{"compound": "α-CaCr₂O₄", "method": "r2SCAN+rVV10", "largest atomic moment [μB]": 2.36, "magnetisation [T]": 0.00, "lead of parallel spins over the best other order [meV per magnetic atom]": -66, "experimental value": "CaCr2O4 (Pnma): ordered moment 2.88 μB (for Cr, 1.5 K, neutron powder diffraction)"}